First-principles data

## WO2 in Fm-3m, no. 225, (1 1 0) surface, d_slab = 3.5 Å
r2SCAN+rVV10 results
remark: doubtful: it includes the strain energy of another functional's geometry
γ_surf: 1.3 J m⁻²

## Cs2NaTlF6 in Fm-3m, neutral Cs vacancy, 40-atom cell
PBEsol+D3(BJ) results
net μ_spin per cell: 1 μB
largest on-site spin moment: 0.040 μB

## CuNiPdLa2 in P21/m, no. 11, (1 1 0) surface, d_slab = 14.1 Å
HSE06 hybrid DFT results
calculated E_g: 0.0 eV

## clinopyroxene ZnCaGe2O6 in C2/c, no. 15
r2SCAN+SOC results
mean atomic volume: 12 A^3/atom
experimental value: volume = 12.01 Å³/atom (298 K, diffraction)

## Rh8Nb in I4/mmm, no. 139, (0 0 1) surface, d_slab = 3.8 Å
HSE06 hybrid DFT results
electron work function: 4.9 eV

## BiRuO4 in P21/c, no. 14
BEEF-vdW results
density of electronic states g(E) within roughly 0.4 eV on either side of the Fermi level: 0.613 states/eV per atom

## Ca2ScTaO6 in Fm-3m
DFT (PBEsol) results
ΔE_f: -3.2 eV per atom

## Hf4O in Pm-3m, neutral O interstitial, 40-atom cell
r2SCAN meta-GGA results
density of electronic states g(E) within roughly 0.4 eV on either side of the Fermi level: 0.610 states/eV per atom

## K2HF in R-3m, no. 166, (10-10) surface, d_slab = 6.7 Å
r2SCAN meta-GGA results
calculated E_g: 1.9 eV

## Pt2Si3 in P63/mmc, Rh substituting for Pt, 6.25% Rh
HSE06 hybrid DFT results
density of electronic states g(E) within roughly 0.4 eV on either side of the Fermi level: 0.231 states/eV per atom

## ScBaSi in P4/nmm, no. 129, (1 0 0) surface, d_slab = 4.8 Å
HSE06 hybrid DFT results
density of electronic states g(E) within roughly 0.2 eV on either side of the Fermi level: 0.873 states/eV per atom

## ZrAuGa in F-43m, (110) surface, 13.2 Å film
PET-OMat-S (machine-learned potential) results
γ_surf: 1.7 J m⁻²

## Ga2Al2P3As in Pm, neutral As vacancy, 32-atom cell, from the pure elements
r2SCAN meta-GGA results
formation energy E_f: 4.0 eV

## Al2In4NP5 in Pm, no. 6, point defect Sn_P (site 4 of 5), 1 out of 10
r2SCAN meta-GGA results
a: 6.897 angstrom
lattice constant b: 3.962 angstrom
c: 9.942 angstrom
doped-site bond distance d_avg, averaged over the 4 nearest neighbours: 2.678 angstrom
change in cell volume per atom: 2.660 %

## MoPt2-type Pt2W, point defect Zn_Pt, 1 out of 18
HSE06 hybrid DFT results
density of electronic states g(E) within roughly 0.4 eV on either side of the Fermi level: 0.401 states/eV per atom

## Al2Ni3Co2 in C2/m, no. 12, (1 0 0) surface, d_slab = 3.7 Å
r2SCAN meta-GGA results
density of electronic states g(E) within roughly 0.2 eV on either side of the Fermi level: 0.857 states/eV per atom
electron spin polarization in an energy window around E_F: -51.15 %
largest on-site spin moment: 1.780 μB